Computed values

* Sn2GeSi in Pmm2: GFN1-xTB (tight binding) cell volume per atom 27.6 Å³/atom
* tetragonal ZnCuTeF in P4/nmm: SCAN+rVV10 cell volume per atom 15.9 Å³/atom
* NiAg3 in C2/m: PBEsol cell volume per atom 15.1 Å³/atom
* orthorhombic Sc₃Sb₂Se in Immm: r2SCAN+SOC cell volume per atom 23.8 Å³/atom
* rhombohedral indium gallium sulfide InGaS₂ in R3m, under uniaxial strain of -1% in the [0001] direction: r2SCAN+D3(BJ) cell volume per atom 23.7 Å³/atom
* TaAu2 in P6/mmm: SCAN cell volume per atom 16.9 Å³/atom
* orthorhombic strontium yttrate in Cmcm: r2SCAN cell volume per atom 14.9 Å³/atom; vs experimental value: SrY2O4 (Pnma): volume 14.58 Å³/atom (diffraction)
* tetragonal indium gallium antimonide InGa₅Sb₆ in P4̄m2: PET-MAD-S 1.6 (machine-learned potential) cell volume per atom 29.9 Å³/atom
* tetragonal intermetallic Cu₃Ag in I4/mmm: r2SCAN cell volume per atom 12.9 Å³/atom
* triclinic tantalum silver chloride Ta₂AgCl₁₂ in P1̄: r2SCAN+D3(BJ) cell volume per atom 25.3 Å³/atom
* orthorhombic LuHfNO₂ in I2₁2₁2₁: MACE-MPA-0 (machine-learned potential) cell volume per atom 12.9 Å³/atom
* cubic intermetallic MoV in Pm3̄m: r2SCAN cell volume per atom 14.3 Å³/atom
* tetragonal InAl₃P₂As₂ in P4̄m2, under uniaxial strain of +2% in the [110] direction: LDA cell volume per atom 22.4 Å³/atom
* tetragonal sodium copper carbide NaCuC₂ in P4/mmm, under uniaxial strain of +0.5% in the [100] direction: PBEsol cell volume per atom 17.0 Å³/atom
* trigonal calcium bismuth oxide CaBi₂O₆ in P3̄1m: MACE-MPA-0 (machine-learned potential) cell volume per atom 15.4 Å³/atom
* zinc blende magnesium selenide: PBEsol cell volume per atom 26.1 Å³/atom
* rhombohedral PbSb₂Te₄ in R3̄m: LDA cell volume per atom 31.4 Å³/atom
* orthorhombic intermetallic TiCrRu₅Ir in Amm2, pressurized to 12 GPa: TM cell volume per atom 13.1 Å³/atom
* rhombohedral tin bismuth niobium oxide Sn₂BiNbO₆ in R3: rVV10 cell volume per atom 17.8 Å³/atom
* tetragonal tin(IV) selenide in I4̄2d, under uniaxial strain of -4.5% in the [110] direction: r2SCAN cell volume per atom 31.6 Å³/atom; vs experimental value: unstrained SnSe2 (P-3m1): volume 25.64 Å³/atom (diffraction)
* BeZnSe2 in I-42d: PET-MAD-S 1.6 (machine-learned potential) cell volume per atom 19.7 Å³/atom
* C2HgN2S2 in C2/m, at 1.5 GPa: optPBE-vdW cell volume per atom 19.0 Å³/atom; vs experimental value: C2HgN2S2 (C2/m) at ambient pressure: volume 20.12 Å³/atom (diffraction)
* Sr4Zn in Pm-3m: PBEsol cell volume per atom 47.0 Å³/atom
* orthorhombic intermetallic Ir₆Zn₃Al₂Ga in Immm: SevenNet-l3i5 (machine-learned potential) cell volume per atom 13.9 Å³/atom
* monoclinic ZnGePAs in Cm: SG4 cell volume per atom 21.0 Å³/atom
* monoclinic GeZrSnO₆ in Cm: BEEF-vdW cell volume per atom 12.7 Å³/atom
* cubic hafnium nitride Hf₄N in Pm3̄m: revTPSS cell volume per atom 17.8 Å³/atom
* tetragonal Mg₂SiGeAs₄ in I4̄: PBEsol cell volume per atom 24.0 Å³/atom
* orthorhombic PbSi₃CGe₃ in Amm2, (010) biaxial strain, ε = +2.25%: PBEsol cell volume per atom 19.1 Å³/atom
* hexagonal iron aluminum silicide FeAl₂Si in P6₃/mmc: PET-OMat-S (machine-learned potential) cell volume per atom 13.4 Å³/atom
* tetragonal intermetallic V₂Pd in P4/nmm, pressurized to 2 GPa: CHGNet 0.3.0 (machine-learned potential) cell volume per atom 14.0 Å³/atom
* cubic intermetallic YHfPdCu in F4̄3m: HISS cell volume per atom 19.5 Å³/atom